When the Bi2 Rh1 (100) surface (P-1) is calculated with optB86b-vdW, the work function is 3.95 eV.

When C2 Na2 Pd1 (P-3m1) is calculated with r²SCAN, the ρ is 3.29 g/cc, the energy above the lowest-energy combination of other phases is 20 meV atom⁻¹ and the atomisation energy per atom is 4.33 eV atom⁻¹.

When Hf4 Sc18 Zn41 (P3) is calculated with r²SCAN, the ΔH_f is -0.36 eV atom⁻¹.

When KLa3Te4 (R-3m) is calculated with r²SCAN+rVV10, the ΔH_f is -1.79 eV atom⁻¹.

When S2 Sn1 (P-3m1) is measured, the cohesive energy is 3.49 eV per atom (heats of formation). When S2 Sn1 (α) is measured, the density is 4.5 g/cm³. When S2 Sn1 (I-42d) is calculated with r²SCAN+rVV10, the ρ is 3.74 g/cc, the energy above the lowest-energy combination of other phases is 108 meV atom⁻¹ and the atomisation energy per atom is 3.62 eV atom⁻¹.

We ran r²SCAN on the Ag24 Br8 O1 S7 (010) surface (P-1) (remark: perhaps lowered by a distortion) and found that its surface energy is 0.17 J/m2.

We ran r²SCAN+rVV10 on In3 Mg6 Te14 Zn4 (P-3m1) and found that its ΔH_f is -0.67 eV atom⁻¹.

We ran r²SCAN on Ir2 Ni1 Sn6 (Immm) and found that its calculated energy gap is 0.00 eV.

When Cu2 In1 Y2 (P4/mbm) is calculated with r²SCAN, the ρ is 6.61 g/cc, the atomisation energy per atom is 4.12 eV atom⁻¹ and the density of states at the Fermi level is 0.799 per eV per atom.

When Al3 Be2 Cu5 Y2 (C2/m) is calculated with r²SCAN, the average volume per atom is 14.8 Å^3/atom.

When Ga2 Ge1 Pd4 Rh1 (Pbam) is calculated with RPBE (remark: −0.22 eV on another face), the hydrogen adsorption energy calculated with the RPBE functional is -0.43 eV.

When Nb4 Ru4 Si7 (I4/mmm) is calculated with r²SCAN, the ρ is 7.47 g/cc, the energy above the lowest-energy combination of other phases is 61 meV atom⁻¹, the atomisation energy per atom is 6.20 eV atom⁻¹ and the density of states at the Fermi level is 0.61 per eV per atom.

When Cd2 Cl1 P1 (Pna21) is calculated with r²SCAN+rVV10, the modulus of elasticity in shear is 9 GPa and the Young's modulus is 24 GPa.

We ran r²SCAN+rVV10 on Sr3AlSb2P (Cmce) and found that its ρ is 4.24 g/cc, its energy above the lowest-energy combination of other phases is 13 meV atom⁻¹ and its atomisation energy per atom is 3.82 eV atom⁻¹.

As measured, F3 Sb1 (Ama2) has an optical gap of 4.3 eV (UV-vis-NIR absorption edge). We ran HSE on F3 Sb1 (Ama2) and found that its calculated energy gap is 5.87 eV.

We ran a learned potential, on slabs that it relaxed and DFT didn't on Pr2 Se2 Te1 (I-42d) and found that its weighted surface energy ⟨γ⟩ from the Wulff construction (slabs optimised with an ML potential, not with DFT) is 0.77 J/m2, its area fraction of the dominant facet family in the Wulff shape (MLIP-relaxed slabs, no DFT relaxation) is 32 %, its Wulff shape flatness (MLIP-relaxed slabs, no DFT relaxation) is 1, its elongation of the Wulff construction from slabs optimized with a machine learning interatomic potential but not with DFT is 1.03 and its Wulff shape sphericity (MLIP-relaxed slabs, no DFT relaxation) is 0.97.

When As2 Cu6 Se1 (P4/nmm) is calculated with r²SCAN, the average volume per atom is 14.2 Å^3/atom.

We ran r²SCAN on Hg12 Mg17 (I-43m) and found that its ρ is 7.60 g/cc, its energy above the lowest-energy combination of other phases is 93 meV atom⁻¹, its atomisation energy per atom is 1.33 eV atom⁻¹ and its density of states at the Fermi level is 0.34 per eV per atom.

When Mo1 O12 Re1 Sr2 Tc1 Tl1 (C2/c) is calculated with r²SCAN, the ρ is 5.61 g/cc, the energy above the lowest-energy combination of other phases is 12 meV atom⁻¹ and the atomisation energy per atom is 5.51 eV atom⁻¹.

We ran r²SCAN on Ni2 Pd1 Ta1 (P4/nmm) and found that its bulk modulus is 238 GPa.

When Ca1 Na1 O5 Re1 (P4/nmm) is calculated with r²SCAN, the net spin moment is 0.00 μ_B/atom.

We ran r²SCAN+U on RhMoO4 (Cmmm) and found that its ΔH_f is -1.60 eV atom⁻¹.

When Ac3 In1 N1 (Pm-3m) is calculated with r²SCAN, the ΔH_f is -0.85 eV atom⁻¹.

When Co6 Fe5 Mn1 (Immm) is calculated with r²SCAN, the ΔH_f is -0.23 eV atom⁻¹.

When the Al6 Cl1 N5 O1 (510) surface (Cc) is calculated with r²SCAN+rVV10 (remark: perhaps lowered by a distortion), the surface energy is 1.53 J/m2.

When As1 Hf1 K1 O5 (Pna21) is calculated with HSE, the calculated energy gap is 5.67 eV.

We ran r²SCAN on In2VO4(AsO4) (Amm2) and found that its net spin moment is 0.00 μ_B/atom.

We ran the study of doping limits (r²SCAN, against HSE06's band edges) on delafossite AuAlO2 (R-3m) and found that its p-type doping limit above the VBM is -2.09 eV and its n-type doping limit below the conduction band minimum is 1.20 eV.

We ran RPBE on the Pd1 Ru8 Sb8 Zn7 (110) surface (Fm-3m) and found that its hydrogen adsorption energy calculated with the RPBE functional is -0.64 eV.

We ran GGA-PBEsol on the A15 Mo3Ir (100) surface and found that its work function is 4.58 eV.

When NaSr5Mn6O18 (Cmc21) is calculated with r²SCAN, the ρ is 5.20 g/cc, the energy above the lowest-energy combination of other phases is 44 meV atom⁻¹, the atomisation energy per atom is 5.14 eV atom⁻¹ and the density of states at the Fermi level is 0.50 per eV per atom.

When Hf1 N1 Zr4 (C2/c) is calculated with r²SCAN, the ρ is 7.75 g/cc, the energy above the lowest-energy combination of other phases is 35 meV atom⁻¹, the atomisation energy per atom is 6.33 eV atom⁻¹ and the density of states at the Fermi level is 0.62 per eV per atom.